Computed values

Formula	Space group	Method	Result	observed
EuSe2	I4/mcm	optB88-vdW	magnetic moment 2.32 μB per atom	saturation moment per atom = 2.333 μB (tetragonal, single crystal, in a saturating field, 2 K, isothermal magnetisation)
hexagonal GeO2	-	r2SCAN0	formation enthalpy -1.80 eV/atom	formation enthalpy = -550 kJ/mol (298 K, thermochemical tables)